* In7P2As4Sb [Cm], Pb substituting for In (site 7 of 7), 1 in 21: HSE06 computed gap between the highest occupied and lowest unoccupied levels 0.000 eV
* Ge2 Sn1 Te3 [#8], neutral Te vacancy (site 1 of 6), 36-atom supercell: HSE06 computed maximum bandgap in the neighbourhood of the Fermi energy 0.218 eV, computed gap between the highest occupied and lowest unoccupied levels 0.000 eV
* Au5 Sb1 Si1 [#123], neutral N at an interstitial site, 28-atom cell, μ_i = μ_i(pure element): MS1 (remark: doubtful: it includes the strain energy of another functional's geometry) formation energy 2.61 eV
* B20 RuGe, Ir on the Ru site, 1/16 substitution: HSE06 computed maximum bandgap in the neighbourhood of the Fermi energy 0.415 eV, computed gap between the highest occupied and lowest unoccupied levels 0.000 eV; vs experiment: undoped RuGe (B20 cubic, P213): band gap = 0.15 eV (ceramic, electrical resistivity)
* Ge1 Sn1 [#115], Sb on the Ge site (next to 2 Ge and 2 Sn), 1/16 substitution: BEEF-vdW energy of substitution 0.07 eV
* Zr2Ir3PtSi4 [P-4m2], neutral Pt-on-Ir antisite (5-fold site), 30-atom cell: r²SCAN average nearest-neighbor outward relaxation at the defect site 0.019 Å, maximum host-atom displacement Δr_max 0.050 Å
* C2 Mo1 Ta3 [#156], N on the C site (next to 3 Mo and 3 Ta), 1/8 substitution: BEEF-vdW DOS near E_F (about ±0.4 eV) 0.371 states/eV per atom
* Pd3 Pt3 Rh1 [#148]: SevenNet-0 (machine-learned potential) E_f 0.00 eV per atom
* MgAgCl3 [P21/m]: PBEsol Debye temperature (elastic) 187.7 K
* Ir4 Ni1 Ru4(001) surface [#139], film thickness 7.5 Å: r²SCAN DOS near E_F (about ±0.2 eV) 1.155 states/eV per atom
* Rh3 V1 [#221], Sb on the Rh site, 1/24 substitution: r²SCAN energy of substitution 0.22 eV
* Ni5 Rh4(100) surface [#139], film thickness 3.9 Å: r²SCAN E_surf 2.43 J m-2